| Formula | Symmetry | Case | lab value | Method | Remark | Result |
|---|---|---|---|---|---|---|
| Sn$_3$Ge$_3$Si$_2$ | #156 | +1% biaxial (11-20) strain at constant perpendicular cell length | - | PBE | - | density of states within about 0.2 eV of the Fermi energy 0.065 states/eV per atom |
| Ca$_2$PbSnF$_8$ | #99 | - | - | PBE+D3(BJ) | - | volume per atom 15.4 A^3/atom |
| AlB2-type chromium diboride | #191 | - | - | PBEsol | - | net spin moment 0.19 μB per atom |
| Bi4S3Te3 | R3m | -1% uniaxial strain along [1-100] | - | PET-MAD-S 1.6+D3(BJ) (machine-learned potential) | - | ΔE vs. the undeformed cell 0.545 meV/atom; uniaxial normal stress (compression negative) -0.577 GPa |
| HfZrGe$_4$Si$_2$O$_{16}$ | #12 | -2.25% biaxial (001) strain at constant perpendicular cell length | - | PBEsol | - | calculated E$_{gap}$ 1.92 eV |
| TiSiO4 | Cmmm | -1.5% biaxial strain in the (001) plane | - | PBEsol | - | lattice constant a 6.145 angstrom; unit-cell edge length b 6.200 angstrom; c 2.812 angstrom; volumetric mass density 4.339 g cm⁻³; ⟨d$_{NN}$⟩ 1.811 angstrom; shortest O–neighbor distance in the first coordination shell 1.777 angstrom |
| CdZn$_3$O$_4$ | #160 | - | CdZn3O4 (alloy, P63mc): band gap = 2.46 eV (film, near-band-edge luminescence) | PBEsol | - | calculated min. direct gap 0.157 eV |
| YScGa$_4$N$_6$ | #8 | - | - | rev-vdW-DF2 | - | conduction-band effective mass 0.42 m0 |
| Fe$_2$SeTe | #129 | +2% uniaxial deformation along [110] | - | PBE+D3(BJ) | - | lattice constant a 3.582 angstrom; c 11.85 angstrom; volumetric mass density 6.951 g cm⁻³; ⟨d$_{NN}$⟩ 2.432 angstrom; shortest Fe–neighbor distance in the first coordination shell 2.389 angstrom; longest Fe–neighbour distance in the first coordination sphere 2.561 angstrom |
| Ba$_2$PbSnH$_8$ | #99 | - | - | PET-MAD-S 1.6+D3(BJ) (machine-learned potential) | - | ΔE$_f$ -0.18 eV per atom |
| RuIrNiCu | #25 | -0.5% uniaxial deformation along [100] | - | PBE | - | lattice constant a 2.673 angstrom; unit-cell edge length b 3.725 angstrom; c 5.184 angstrom; volumetric mass density 13.37 g cm⁻³; ⟨d$_{NN}$⟩ 2.570 angstrom; shortest Ni–neighbor distance in the first coordination shell 2.574 angstrom |
| MnFeCo$_6$ | #123 | - | - | PBEsol | - | net spin moment 1.62 μB per atom |
| Sn$_4$S$_5$Se$_3$ | - | free-standing 2D crystal, biaxial in-plane strain ε = +2.4% | - | PBEsol | doubtful | VBM depth below vacuum 6.33 eV |
| GeSi4C5 | I-4m2 | on the lattice of PbSi4C5 | - | PET-MAD-S 1.6+D3(BJ) (machine-learned potential) | - | compression modulus 147 GPa |
| IrPdGeSi | Pm | -1.2% biaxial strain in the (100) plane | - | LDA | - | calculated E$_{gap}$ 0.00 eV |
| GeSe | F-43m | - | - | LDA | doubtful: it includes the strain energy of another functional's geometry | total-energy difference E − E_R3m 367.2 meV/atom |
| MgCd$_2$SeTe$_2$ | #8 | +1.5% uniaxial deformation along [010] | - | PBEsol | - | longest Mg–neighbour distance in the first coordination sphere 2.795 angstrom; mean ε$_{trans}$ -0.530 % |
| Mg$_2$SnSiN$_4$ | #82 | +0.75% biaxial strain parallel to (100) | - | PET-OMat-S (machine-learned potential) | - | ΔE vs. the undeformed cell 0.874 meV/atom; mean in-plane normal stress in the tension-positive convention 1.526 GPa |
| A15 trivanadium silicide | - | P = 8 GPa | - | PBEsol | without LO-TO splitting | highest optical phonon frequency at Γ 377 cm^-1 |
| CuIn$_5$S$_4$Se$_4$ | #35 | - | - | r2SCAN | doubtful | hole eff. mass (directional harmonic avg.) 1.336 m0 |
| lanthanum copper oxysulfide | #129 | - | - | PET-MAD-S 1.6 (machine-learned potential) | without LO-TO splitting | highest optical phonon frequency at Γ 461 cm^-1 |
| lithium indate | #166 | -0.75% uniaxial deformation along [0001] | - | PBE+D3(BJ) | without LO-TO splitting | highest optical phonon frequency at Γ 480 cm^-1 |
| MgZn$_5$S$_6$ | #156 | - | - | PET-OMat-S (machine-learned potential) | - | ΔE$_f$ -0.91 eV per atom |
| rocksalt rubidium fluoride | #225 | -3% biaxial (110) strain at constant perpendicular cell length | - | PBE | - | ⟨d$_{NN}$⟩ 2.785 angstrom; shortest Rb–neighbor distance in the first coordination shell 2.785 angstrom; longest Rb–neighbour distance in the first coordination sphere 2.829 angstrom |